Simulation summary

With r2SCAN, we obtain for CoMn(CN)$_{3}$ (P-1, No. 2) a magnetic moment of 0.13 μB per atom.

With r2SCAN, we obtain for chalcopyrite zinc silicon arsenide a magnetic moment of 0.00 μB per atom.

Calculations on Li2ErYTe4 (R-3m) with r2SCAN+rVV10 yield a mass per unit volume of 5.73 g/cc and an energy above the convex hull of competing phases of 0 meV per atom.

With r2SCANh, we obtain for Mn$_{2}$TlAsTe (I4mm, No. 107) a computed VBM–CBM gap of 1.40 eV.

Calculations on Ti$_{7}$Nb$_{2}$C$_{6}$ (R-3, No. 148) with a learned potential, which relaxed it where DFT didn't yield a MLIP-optimized volume of 12.18 Å3/atom, a ML-potential formation energy at its own relaxed geometry of -0.748 eV/atom and an energy above hull after MLIP-only relaxation of 51 meV per atom.

With r2SCAN+rVV10, we obtain for GdO(OH) (gadolinium oxyhydroxide) (R-3m, No. 166) a V/N of 12.0 Å3/atom.

With r2SCAN, we obtain for PbSiO$_{3}$ (lead metasilicate) (Pnma, No. 62) a ΔH$_{f}$ of -2.35 eV/atom. As measured, PbSiO3 (phase not stated) has a formation enthalpy of -1145.7 kJ/mol (298 K).

With r2SCAN, we obtain for CsCu3Se2 (P-3m1) a V/N of 29.7 Å3/atom.

Calculations on CuMn2O4 (Imma) with r2SCAN yield a V/N of 10.3 Å3/atom. Measurements on CuMn2O4 (Fd-3m) find a volume of 10.25 Å³/atom (diffraction).

With HSEsol, we obtain for Ca$_{2}$YInS$_{4}$ (Cmmm, No. 65) a computed VBM–CBM gap of 1.10 eV.

With PBE, we obtain for CaCoH$_{5}$ (Immm, No. 71) a mass per unit volume of 2.95 g/cc, an energy above the convex hull of competing phases of 112 meV per atom, a cohesion energy of 2.83 eV/atom and a D(E$_{F}$) of 0.21 per eV per atom.

Calculations on LiCuNbBr7 (C2) (gap: HSE06, wavelength: 589, thickness: 500) with r2SCAN+rVV10 with independent particles and HSE06's gap, where absorption reaches 1 per μm (remark: by direct transitions alone, 0.05 eV above the indirect gap) yield an absorption onset (α = 1 μm⁻¹) of 1.05 eV.

Calculations on Hf3Co (I-42m) with r2SCAN yield a ΔH$_{f}$ of -0.10 eV/atom.

Calculations on ThTe$_{3}$ (thorium tritelluride) (P2$_{1}$/m, No. 11) with vdW-DF-cx yield a V/N of 34.2 Å3/atom.

Calculations on FeO$_{2}$ (iron dioxide) (I-42d, No. 122) with r2SCAN yield a maximum local magnetic moment of 2.62 μ_B, a magnetization of 0.00 T, a magnitude of the spin polarization at the Fermi level of 0.0 % and a ferromagnetic stabilization energy relative to the lowest competing magnetic order of -259 meV per magnetic atom.

With vdW-DF-cx, we obtain for TlPt2Se3 (P-3m1) a mass per unit volume of 10.16 g/cc and an energy above the convex hull of competing phases of -61 meV per atom.

Calculations on K$_{2}$FeVF$_{6}$ (Fm-3m, No. 225) with r2SCAN (remark: the magnetic order is undecided) yield a magnetic moment of 0.00 μB per atom.

With r2SCAN, we obtain for MnIr3C (Pm-3m) a mass per unit volume of 15.95 g/cc, a cohesion energy of 6.29 eV/atom and a D(E$_{F}$) of 0.468 per eV per atom.

With r2SCAN, we obtain for Re$_{3}$Be$_{2}$Si$_{4}$ (Fddd, No. 70) a magnetic moment of 0.00 μB per atom.

Calculations on HfIr$_{3}$Si$_{2}$ (P-3m1, No. 164) with r2SCAN yield a mass per unit volume of 15.05 g/cc, a cohesion energy of 6.98 eV/atom and a D(E$_{F}$) of 0.45 per eV per atom.

Calculations on CsCr$_{3}$Se$_{3}$ (P6$_{3}$/m, No. 176) with PBE yield a computed VBM–CBM gap of 0.00 eV.

With LDA, we obtain for Mn5Si3C (P63/mcm) a mass per unit volume of 6.87 g/cc and a D(E$_{F}$) of 0.97 per eV per atom.

With PBEsol+DMFT at 600 K with a fixed double counting, paramagnetic, we obtain for TiMnBe (Imma, No. 74) (double counting: fixed, kelvin: 600) a PM-state E$_{gap}$ (DMFT) of 0.0 eV, a DMFT mass enhancement of 1.4, a Sommerfeld constant per formula unit calculated within DMFT of 9.5 mJ/(mol K²), a largest long-time local moment (z component, paramagnetic DMFT) of 0.4 μ_B and a largest instantaneous local magnetic moment along one axis from DMFT of 2.08 μ_B.

Calculations on CrMn (Pm-3m) with PBE yield a ΔH$_{f}$ of 0.09 eV/atom.

Calculations on Cd$_{2}$P$_{2}$Se$_{6}$ (cadmium phosphorus triselenide) (R-3, No. 148) with HSE06 yield a computed direct band gap of 2.43 eV.

With r2SCAN, we obtain for WSbO$_{5}$F (Ima2, No. 46) a magnetic moment of 0.00 μB per atom.

With r2SCAN, we obtain for VW$_{8}$ (I4/mmm, No. 139) a V/N of 15.6 Å3/atom.

With r2SCAN+rVV10, we obtain for TlNbB$_{2}$O$_{6}$ (Pmn2$_{1}$, No. 31) a magnetic moment of 0.00 μB per atom.

With r2SCAN+rVV10, we obtain for TlHg$_{2}$SbTe$_{4}$ (P-3m1, No. 164) a mass per unit volume of 7.46 g/cc and a cohesion energy of 2.23 eV/atom.

Calculations on Rb$_{4}$AuF$_{5}$ (R-3m, No. 166) with r2SCAN yield a V/N of 23.2 Å3/atom.

Calculations on SrEuCo$_{4}$As$_{4}$ (Cmmm, No. 65) with r2SCAN yield a ΔH$_{f}$ of -0.63 eV/atom.

With r2SCAN, we obtain for Ba$_{2}$ZnO$_{3}$ (Cmcm, No. 63) a magnetic moment of 0.00 μB per atom.